Calculated properties

- Sr2Bi2O7 (space group Imma, orthorhombic), +1% biaxial strain in the (010) plane: HSE06 volume 15.2 Å³/atom
- ordered Mg0.25Cd0.25Zn0.5S (space group P-42m, tetragonal), -2% biaxial strain in the (001) plane: DD-r2SCANH calculated band gap 3.81 eV
- ScLaPt2Al2 (space group P-3m1, trigonal): r2SCAN (remark: without LO-TO splitting) highest zone-center phonon 330 cm-1
- Li2Ga (space group Cmcm), +2% uniaxial strain along [010]: r2SCAN+SOC volume 15.4 Å³/atom [measured: unstrained Li2Ga (Cmcm): volume 15.83 Å³/atom (diffraction)]
- LaCoAl4Ge2 (space group R-3m, rhombohedral): PBEsol formation energy -0.46 eV/atom
- CaHfIrAl (space group F-43m): BEEF-vdW volume 18.2 Å³/atom
- Au3NbSeS2Te (space group Cm, monoclinic): PBEsol hole mass (harmonic mean over directions) 0.398 m_e, shear modulus (Hill average) 20.48 GPa, Young's modulus (Hill average) 52.18 GPa, highest zone-centre vibration of the computed cell 374.4 cm⁻¹, energy of mixing from Au3NbSe3Te and Au3NbS3Te in the R3m structure -1.897 meV/atom, Poisson's ratio (Hill average) 0.274
- beta-strontium cyanamide (space group R-3m, rhombohedral), at 6 GPa: rev-vdW-DF2 hole mass (harmonic mean over directions) 0.785 m_e
- B2NP (space group P-4m2): PBEsol elastic constant C33 504.9 GPa, elastic constant C44 249.0 GPa, Poisson's ratio (Hill average) 0.146, Vickers hardness (empirical estimate) 32.45 GPa, longitudinal speed of sound in a polycrystal 12.71 km/s, transverse speed of sound in a polycrystal 8.180 km/s
- PdPtTe2 (space group C2/m, monoclinic): HSE12 volume 21.5 Å³/atom
- ordered Ga0.5Al0.5BN2 (space group R3m, rhombohedral): M11-L hole mass (harmonic mean over directions) 0.678 m_e
- Ti4MoCo5 (space group P4/mmm, tetragonal): PBEsol density 7.691 g/cm³, mean distance to the nearest neighbour 2.511 Å, lattice constant a 2.831 Å, lattice constant c 15.68 Å, mean distance from the Mo site to its 14 nearest neighbours 2.781 Å
- V2In (space group I4/mmm, tetragonal), -3% biaxial strain in the (001) plane: r2SCAN (remark: without LO-TO splitting) highest zone-center phonon 311 cm-1
- Mg2TeH2 (space group I4/mmm): PET-MAD-S 1.6 (machine-learned potential) (remark: without LO-TO splitting) highest zone-center phonon 1049 cm-1
- Co4Ni3Pt3Cu2 (space group I4/mmm, tetragonal): PET-OMat-S (machine-learned potential) bulk modulus 185 GPa
- CaHgI2 (space group R-3m, rhombohedral): AM05 (remark: doubtful) hole mass (harmonic mean over directions) 0.689 m_e
- ordered MgS0.25Se0.5Te0.25 (space group P-4m2, tetragonal), +1.6% uniaxial strain along [110]: r2SCAN mean transverse strain -0.639 %
- ordered Zr0.5Ti0.5N (space group C2/m, monoclinic): PBEsol (remark: doubtful: it relaxed to a cell whose proportions differ from the given one's by over 8%) density of states within about 0.4 eV of the Fermi level 0.383 states/eV per atom, highest zone-centre vibration of the computed cell 549.0 cm⁻¹
- Cs2PoBr2Cl4 (space group I4/mmm, tetragonal): PBEsol volume 33.9 Å³/atom
- PbSn2ZnSe4 (space group Cm, monoclinic): HSE06 hole mass (harmonic mean over directions) 0.405 m_e, highest zone-centre vibration of the computed cell 216.8 cm⁻¹
- GaBiO4 (space group Cmmm, orthorhombic), +6.75% shear strain between [100] and [001]: LDA (remark: without LO-TO splitting) highest zone-center phonon 724 cm-1
- ThCdNAs (space group R-3m, rhombohedral): LDA calculated smallest direct gap 0.550 eV
- Sc3MoRu2 (space group P4/mmm, tetragonal): HSE06 bulk modulus 139 GPa
- Ca2LaP2 (space group R-3m, rhombohedral): LDA density of states within about 0.2 eV of the Fermi level 0.393 states/eV per atom